We ran HSE06 hybrid DFT on Ca3 O5 Sn1 (I4/mcm, No. 140) and found that its calculated minimum vertical band gap is 2.782 eV.
When Bi2 Ca1 Li4 (R-3m, No. 166) is calculated with HSE06 hybrid DFT, the calculated minimum vertical band gap is 1.558 eV.
We ran HSE06 hybrid DFT on A-type La2O3 (shear strain of +1.5% between the [1-100] and [0001] directions) and found that its calculated minimum vertical band gap is 5.404 eV, its strain-induced change in total energy is 0.750 meV atom⁻¹ and its shearing stress is 0.950 GPa. In experiments on La2O3 (C-form, Ia-3), the optical gap is 5.6 eV (film, onset of strong absorption, UV absorption edge).
When a sheet of USbAsO6 is calculated with r2SCAN meta-GGA, the calculated minimum vertical band gap is 2.366 eV.
We ran M06-SX on Cd2 Cs2 Cu2 S1 Se3 (Cm, No. 8) (+2.25% [100] uniaxial strain) and found that its calculated minimum vertical band gap is 3.402 eV.
We ran DFT (PBEsol) on As2 Cs1 O5 Rb1 (P1, No. 1) and found that its calculated minimum vertical band gap is 4.022 eV.
When Mg2 Pb2 S1 Se3 (P4mm, No. 99) is calculated with M06-HF, the calculated minimum vertical band gap is 6.152 eV.
We ran r2SCAN+D4 on Cl5 Sb1 (P21/c, No. 14) (under 4 GPa) and found that its calculated minimum vertical band gap is 2.041 eV.
We ran PBE0 on wurtzite MgS (P63mc, No. 186) and found that its calculated minimum vertical band gap is 5.222 eV.
When ordered Mg0.5Cd0.5Se (Amm2, No. 38) is calculated with r2SCAN+D3(BJ), the calculated minimum vertical band gap is 1.886 eV.
We ran r2SCAN+D3(BJ) on Se2 Zr1 (P63mc, No. 186) and found that its calculated minimum vertical band gap is 1.385 eV. Experiment gives Se2 Zr1 (P-3m1) a smallest direct gap of 1.61 eV.
When C5H8F4N2O (C2/c, No. 15) is calculated with GLLB-SC, the calculated minimum vertical band gap is 7.166 eV.
When ordered AlP0.625As0.375 (Amm2, No. 38) (Amm2 site ordering, fraction of unlike pairs = 38%) is calculated with WC, the calculated minimum vertical band gap is 1.381 eV.
When As2 B3 In1 N2 (Pmm2, No. 25) is calculated with HSEsol, the calculated minimum vertical band gap is 0.572 eV.
We ran rev-vdW-DF2 on Ag1 O7 S2 Ta1 (Cmcm, No. 63) ((100) plane strained biaxially by -0.8%) and found that its calculated minimum vertical band gap is 2.261 eV.
When Bi1 S3 Sc1 (R3c, No. 161) is calculated with B3LYP, the calculated minimum vertical band gap is 2.875 eV.
We ran LMBJ on Ba1 Hf1 O8 Sb2 (P-3m1, No. 164) and found that its calculated minimum vertical band gap is 4.696 eV.
We ran r2SCAN meta-GGA on ordered Fe2Si1.5Ge1.5 (C222, No. 21) (-0.75% [001] uniaxial strain) and found that its calculated minimum vertical band gap is 0.253 eV.
When Pb4 S3 Se3 Sn2 (Cm, No. 8) is calculated with GW (G0W0@PBEsol) (remark: doubtful: the gap is so narrow that the bands may be crossed or inverted), the calculated minimum vertical band gap is 0.113 eV.
We ran TASK on Al2 Ge1 Mg1 O6 (P-3m1, No. 164) ((0001) plane strained biaxially by -1.6%) and found that its calculated minimum vertical band gap is 1.742 eV.
When Cd1 Cs2 Ge1 Te4 (I-42m, No. 121) is calculated with evGW0@PBEsol, the calculated minimum vertical band gap is 2.460 eV.
When AgBi3S5 (C2/m) (+3% biaxial strain in the (100) plane) is calculated with LAK, the calculated minimum vertical band gap is 0.892 eV. Measurements on unstrained AgBi3S5 (C2/m) find a band gap of 0.6 eV (polycrystal, 295 K, diffuse reflectance absorption edge).
We ran HSE06 hybrid DFT on SrH2 (P63/mmc) and found that its calculated minimum vertical band gap is 3.955 eV.
We ran HSE06@PBE on BaAl2ZrO6 (R32) (at 3 GPa) and found that its calculated minimum vertical band gap is 5.035 eV.
We ran r2SCAN meta-GGA on Hg1 K2 Se2 (C2/m, No. 12) and found that its calculated minimum vertical band gap is 2.113 eV.
When wurtzite-stannite Ag2HgSnSe4 (+3% [010] uniaxial strain) is calculated with HSE06 hybrid DFT, the calculated minimum vertical band gap is 0.454 eV.
We ran evGW0@r2SCAN on Hg2 Mg1 S6 Zn3 (Pmm2, No. 25) (under 2 GPa) and found that its calculated minimum vertical band gap is 2.262 eV.
We ran HSE06 hybrid DFT on Ca1 Cd1 F6 Tl2 (P4/mmm, No. 123) (under 3 GPa) and found that its calculated minimum vertical band gap is 5.486 eV.
When Ga3Al2As5 (I-4m2) (+3% uniaxial strain along [100]) is calculated with DFT (PBEsol), the calculated minimum vertical band gap is 0.703 eV. In the lab, Al0.40Ga0.60As (alloy, F-43m) shows a band gap of 1.92 eV (film, 296 K, band-edge photoluminescence peak energy, composition by AES).
We ran HSE06 hybrid DFT on ordered Mg0.6Hg0.4Se (R3m, No. 160) (in the unit cell of Cd3Hg2Se5) and found that its calculated minimum vertical band gap is 0.913 eV.
When C10H8Cl2F2N2Pt (P-1, No. 2) (under 0.5 GPa) is calculated with DFT-LDA, the calculated minimum vertical band gap is 2.192 eV.
We ran PBEsol0 on Be4HgTe5 (I-4m2) and found that its calculated minimum vertical band gap is 2.857 eV and its median optical excitation energy is 6.313 eV.